Simulation summary

At the DFT-PBEsol level, Ti2PbSnO6 [R-3, rhombohedral] shows a volume of 15.3 Å³/atom.
According to PBE+D3, In2NP [P3m1, trigonal] (+1.6% uniaxial strain along [1-100]) has a volume of 20.9 Å³/atom.
At the MACE-MPA-0 (machine-learned potential) level, Co6ZrSiGe5 [P6mm] (+1.5% biaxial strain in the (0001) plane) shows a volume of 13.4 Å³/atom.
Experimentally, BaZrO3 (Pm-3m) has a volume of 14.73 Å³/atom (diffraction). At the SevenNet-0 (machine-learned potential) level, BaZrO3 [I4/mcm, tetragonal] shows a volume of 15.4 Å³/atom.
According to DFT (LDA), ordered LiGaSe1.5Te0.5 [P3m1, trigonal] has a volume of 22.4 Å³/atom.
Experiment gives unstrained TiS (P63/mmc) a volume of 15.18 Å³/atom (diffraction). According to DFT-PBEsol, TiS [P6_3/mmc, hexagonal] (-1.6% uniaxial strain along [0001]) has a volume of 14.2 Å³/atom.
According to DFT-PBE, ordered Cd0.5Zn0.5Se0.5Te0.5 [R3m, rhombohedral] (-3.6% biaxial strain in the (10-10) plane) has a volume of 28.2 Å³/atom.
At the rigid-ion Morse (force field) level, ordered Ba0.5Sr0.5ZrO3 [Pmm2, orthorhombic] (+1.5% biaxial strain in the (001) plane) (remark: doubtful) shows a volume of 14.9 Å³/atom.
At the DFT-PBEsol level, ordered AlW0.5Mo0.5 [C2/m, monoclinic] (-1% biaxial strain in the (001) plane) shows a volume of 14.8 Å³/atom.
At the GFN1-xTB (tight binding) level, TaW3S7Se [P3m1, trigonal] shows a volume of 17.2 Å³/atom.
According to WC, BaSrHfTiO6 [F-43m] (-2.25% biaxial strain in the (001) plane) has a volume of 12.8 Å³/atom.
At the SevenNet-0 (machine-learned potential) level, ordered NiS0.5Se0.5 [P3m1, trigonal] shows a volume of 16.9 Å³/atom.
At the SevenNet-0 (machine-learned potential) level, HfZrO4 [P-4m2] shows a volume of 11.5 Å³/atom.
According to DFT-PBEsol, In2AlP2As [Cm, monoclinic] (+2% uniaxial strain along [010]) has a volume of 24.6 Å³/atom.
According to MACE-MPA-0 (machine-learned potential), Pb2TiSnO6 [Pmm2, orthorhombic] has a volume of 13.7 Å³/atom.
In experiments on Na (P63/mmc), the volume is 37.81 Å³/atom (5 K, diffraction). At the r2SCAN+D3(BJ) level, Na [P63/mmc] shows a volume of 36.3 Å³/atom.
At the SevenNet-0 (machine-learned potential) level, RuCo3Si8 [R-3m] (+1.2% biaxial strain in the (0001) plane) shows a volume of 13.5 Å³/atom.
At the DFT-PBE level, YScAlN3 [I4mm, tetragonal] (at 3 GPa) shows a volume of 11.8 Å³/atom.
According to PET-OMat-S+D3(BJ) (machine-learned potential), CoRh2O4 [Fd-3m] (at 6 GPa) has a volume of 10.8 Å³/atom.
According to DFT-PBE, RuMo4 [I4/mmm] (at 3 GPa) has a volume of 15.5 Å³/atom.
At the DFT-PBEsol level, TaSiC2 [P3m1, trigonal] shows a volume of 12.1 Å³/atom.
According to MACE-MPA-0+D3(BJ) (machine-learned potential), ordered W0.5Mo0.5STe [P-6m2, hexagonal] (at 4 GPa) has a volume of 19.3 Å³/atom.
According to DFT-PBEsol, Ti2InC [P63/mmc] (+1.5% uniaxial strain along [11-20]) has a volume of 14.8 Å³/atom.
At the DFT-PBE level, Sr2MgWO6 [P4/mcc, tetragonal] shows a volume of 13.0 Å³/atom.